Simulation summary

## cubic Zn4B6O12Se in I-43m
r2SCAN results
volume: 9.8 Å^3/atom
measured: volume 9.85 Å³/atom (40 K, diffraction)

## Ti2Bi in I4/mmm
r²SCAN+rVV10 results
volume: 20.4 Å^3/atom

## PbZrO4 in I41/a
HSEsol results
volume: 11.7 Å^3/atom

## RhAg7 in Fm-3m
r2SCAN results
volume: 16.8 Å^3/atom